DFT results

r2SCAN predicts that ZrIrCo (#74) has an energy of formation of -0.55 eV/atom.

PBEsol predicts that GdBi2O4Cl (P4/mmm) has a lowest optical phonon at the zone centre (negative if imaginary) of 55.38 cm⁻¹.

SOGGA11 gives Mg7Sn (Fm-3m) (+1% biaxial strain in the (001) plane) a density of states within about 0.2 eV of the Fermi level of 0.418 states/eV per atom, an energy relative to the unstrained cell of 0.866 meV/atom and a mean in-plane stress, positive in tension of 0.544 GPa.

MACE-MPA-0 (machine-learned potential) predicts that MgLu2B6 (P63/mmc) has a volume of 10.6 Å³/atom.

mTASK gives molybdenum(IV) selenide (MoSe2) (#187) (at p = 1 GPa) an onset of strong absorption (10 per μm) of 1.929 eV, a reflectance at 589 nm of 36.08 %, a refractive index at 589 nm of 3.906, an extinction coefficient at 589 nm of 0.611, a refractive index at 193 nm of 1.799 and an extinction coefficient at 193 nm of 2.231. Experiment gives MoSe2 (2H, P63/mmc) at ambient pressure a refractive index of 4.83 (at 750 nm, Kramers-Kronig reflectivity).

PET-OMat-S (machine-learned potential) gives Ni2Ge3 (#15) an energy of formation of -0.14 eV/atom.

PBEsol predicts that Pu2C3-type diyttrium tricarbide (uniaxial strain ε = +0.8% along [001]) has a volume of 13.5 Å³/atom.

r2SCAN+D3(BJ) gives C5H5NO3 (#2) a volume of 9.2 Å³/atom. When it is measured, the volume is 10.03 Å³/atom (293 K, diffraction).

MACE-MPA-0 (machine-learned potential) predicts that Fe3RuNi8 (C2/m) has an energy of formation of -0.03 eV/atom.

MACE-MPA-0 (machine-learned potential) gives MgCdZn5O7 (#160) a lowest optical phonon at the zone centre (negative if imaginary) of 35.36 cm⁻¹.

BEEF-vdW predicts that La4IrO7 (#12) (uniaxial strain ε = -1.5% along [010]) has a density of states within about 0.4 eV of the Fermi level of 0.177 states/eV per atom.

r2SCAN gives LaNi4In (#65) an energy of formation of -0.30 eV/atom.

r2SCAN gives VZnCd2Sn3 (#12) (remark: not the ground state) a density of states within about 0.2 eV of the Fermi level of 0.551 states/eV per atom, a spin polarisation near the Fermi level of 25.31 % and a largest spin moment on one atom of 2.615 μB.

HSE03 gives hafnium triselenide (HfSe3) (#63) ((010)-plane biaxial strain: +1%) a calculated band gap of 0.81 eV. Experimentally, unstrained HfSe3 (P21/m) has a band gap of 1.02 eV.

PBEsol gives Ba4W2SO7 (#12) (remark: without LO-TO splitting) a top optical phonon of 656 cm-1.

rVV10 predicts that TiSnS2Se2 (#8) (uniaxial ε_[010] = -2.4%, ε⊥ = 0) has a density of states within about 0.2 eV of the Fermi level of 0.205 states/eV per atom, an energy relative to the unstrained cell of 4.725 meV/atom and a uniaxial stress, positive in tension of -2.718 GPa.

BEEF-vdW predicts that Rb2K2CdP2 (#166) has a bulk modulus of 15 GPa.

TM gives Ag8Al (#12) a volume of 16.6 Å³/atom.

r2SCAN gives SnNi3S4 (P-43m) a Poisson's ratio (Hill average) of 0.302, a longitudinal speed of sound in a polycrystal of 4.145 km/s, a transverse speed of sound in a polycrystal of 2.208 km/s and an elastic Debye temperature of 283.8 K.

AM05 predicts that FeIr2Zn (R-3m) (spins parallel) has a density of states within about 0.4 eV of the Fermi level of 0.812 states/eV per atom, a spin polarisation near the Fermi level of 2.08 % and a largest spin moment on one atom of 2.550 μB.

DD-RSH-CAM gives chalcopyrite CuBSe2 (I-42d) (at 3 GPa) a calculated smallest direct gap of 2.529 eV.

PBEsol gives TiPd2O6 (#162) a volume of 10.3 Å³/atom.

PET-OMat-S (machine-learned potential) predicts that Ti4PdCu (#97) has a volume of 16.1 Å³/atom.

SOGGA11 predicts that TiWMoCo (#44) has a density of states within about 0.2 eV of the Fermi level of 1.112 states/eV per atom, a mean Fermi velocity of 2.926 10⁵ m/s, a spin polarisation near the Fermi level of 6.01 % and a largest spin moment on one atom of 0.858 μB.